InSbO4 (P21/c) by r²SCAN+D3(BJ) → frequency of the highest optical mode at Γ in the computed cell 779.8 cm-1
beta-MoB (Cmcm), -0.5% biaxial strain in the (010) plane by HSE06 hybrid DFT → volume per atom 10.1 Å^3/atom [experimental value: unstrained MoB (I41/amd): volume = 10.23 Å³/atom (diffraction)]
barium hexafluoroplumbate (BaPbF6) (R-3, rhombohedral), shear strain of +2.25% between the [1-100] and [0001] directions by r2SCAN meta-GGA → lowest zone-centre optic mode frequency (negative when imaginary) 89.39 cm-1, average high-frequency dielectric constant 2.585, directionally averaged long-wavelength refractive index 1.608
NaGeCl3 (R3c, rhombohedral) by GAM → harmonic average of the effective mass of holes over crystal directions 1.187 m0, G_VRH 3.99 GPa, E_VRH 10.43 GPa, second-order elastic constant C11 15.07 GPa, second-order elastic constant C12 8.06 GPa
MgY2ZrN4 (I-42m, tetragonal) by r2SCAN meta-GGA → effective mass of electrons 0.85 m0
GeO2 (I-4) by MACE-MPA-0 (machine-learned potential) → lowest zone-centre optic mode frequency (negative when imaginary) 15.39 cm-1
WSSe (R3m), at 6 GPa by r²SCAN+D3(BJ) → volumetric change -8.487 %
Ta3FeRh2 (P4/mmm, tetragonal) by LAK → theoretical band gap 0.00 eV
YRh2NiB (P4/mmm, tetragonal), uniaxially strained by -2% along [100] by HSE06 hybrid DFT → volume per atom 13.6 Å^3/atom
MgLuYAl (F-43m, cubic) by GGA-PBEsol → density 5.625 g/cm^3, average distance from each atom to its closest neighbor 3.115 angstrom, a-axis lattice constant 7.193 angstrom, ⟨dNN⟩ (Lu site, 8-fold coordination) 3.115 angstrom
3R-silver gallium oxide, uniaxially strained by +1.5% along [1-100] by GGA-PBEsol → volume per atom 12.0 Å^3/atom [experimental value: unstrained AgGaO2 (Pna21): volume = 13.59 Å³/atom (293 K, diffraction)]
LaPtAs (Cmcm) by GGA-PBEsol → DOS within ~0.4 eV of EF 0.387 states/eV per atom
lanthanum yttrium oxide (LaYO3) (P-3m1, trigonal), at 2.5 GPa by HSE06 hybrid DFT → theoretical direct band gap 5.512 eV
Ag2Ga2STe3 (P3m1, trigonal) by HSE06+D3(BJ) → volume per atom 25.2 Å^3/atom
ScZrSi2Bi2 (P4mm, tetragonal) by r²SCAN+SOC → E_form -0.39 eV/atom
La2H2Te2SeS (Pm, monoclinic) by rev-vdW-DF2 (remark: doubtful: the cell and its end members may not have kept one structure) → excess enthalpy over a mechanical mixture of Pm LaHTeSe and Pm LaHTeS 19.11 meV per atom
LaAgAuSi2 (F222, orthorhombic) by HSE06 hybrid DFT → theoretical band gap 0.00 eV
Cd3SnSeTe3 (R3m, rhombohedral), using the Cd3ZnSeTe3 cell parameters by HSE06 hybrid DFT → average distance from each atom to its closest neighbor 2.726 angstrom, ⟨dNN⟩ (Sn site, 4-fold coordination) 2.944 angstrom
LaPtSi3 (I4mm) by PET-OMAD-S (machine-learned potential) → lowest zone-centre optic mode frequency (negative when imaginary) 95.41 cm-1
Sn4SSeTe2 (R3m) by HSE03 (remark: doubtful: the gap is so narrow that the bands may be inverted) → harmonic average of the effective mass of holes over crystal directions 0.158 m0
Mg4Cd2Te3S3 (P1) by TASK → effective mass of electrons 0.31 m0
La2AgAuIn2Ga4 (C2, monoclinic), -0.8% biaxial strain parallel to (001) by r2SCAN meta-GGA → lowest zone-centre optic mode frequency (negative when imaginary) 45.53 cm-1
HfMoCN (P-6) by GGA-PBEsol → K0 261 GPa
WRuIr2 (Cmcm, orthorhombic) by optB88-vdW (remark: doubtful: it includes the strain energy of another functional's geometry) → E_form -0.32 eV/atom